First-principles data

With PBEsol+DMFT, we obtain for CuO (space group P42/mmc) (on the lattice of AgO) a maximum long-time d-shell magnetic moment in the paramagnetic phase of 0.897 Bohr magnetons and a largest unscreened (instantaneous) d-shell local moment of 0.962 Bohr magnetons.
With optB88-vdW, we obtain for Ge3Sn (space group #160) (+1% biaxial strain in the (0001) plane) a N(E) within ~0.2 eV of E_F of 0.094 states/eV per atom, a strain energy of 2.053 meV/atom and an average in-plane stress (tensile positive) of 1.083 GPa.
Calculations on TaPdGe (space group P63mc) with DFT-LDA yield a calculated energy band gap of 0.00 eV.
With DFT (PBEsol), we obtain for CY3 (space group #166) an average volume per atom of 24.6 Å^3/atom.
With DFT (PBEsol), we obtain for MgS (space group #136) (+2% biaxial strain in the (110) plane) an average volume per atom of 23.9 Å^3/atom. When unstrained MgS (Fm-3m) is measured, the volume is 17.61 Å³/atom (diffraction).
Calculations on MgHfIrZn (space group F-43m) with optPBE-vdW yield an average volume per atom of 16.9 Å^3/atom.
Calculations on CdTe3Zn2 (space group #9) (-0.75% biaxial strain in the (001) plane) with bond-order (force field) yield a strain energy of 0.982 meV/atom and an average in-plane stress (tensile positive) of -0.726 GPa.
With TASK, we obtain for BMg3N3 (space group #176) a directionally averaged hole effective mass (harmonic mean) of 1.870 m0.